DFT results

* LaRuIrB2 (I-4m2, no. 119): HSE06 elastic tensor component C33 190.4 GPa, elastic tensor component C44 38.51 GPa, Poisson's ratio (Voigt–Reuss–Hill average) 0.249, longitudinal sound velocity vl (polycrystalline) 5.012 km/s, transverse sound velocity vt of the polycrystalline aggregate 2.899 km/s, Debye characteristic temperature from elastic data 382.8 K
* In5Al2P4As3 (R3m, no. 160), under biaxial strain of +2.4% in the (0001) plane: HSE06 calculated bandgap energy 1.17 eV
* open-framework Si (Si24) (Cmcm), +1.6% uniaxial strain along [010]: HSE06 calculated bandgap energy 1.08 eV [experiment: unstrained Si (Cmcm): band gap = 1.29 eV (powder, optical absorption edge)]
* NbVRh2Pt2Zn2 (C222, no. 21): PBEsol+SOC magnetic moment 0.06 μB/atom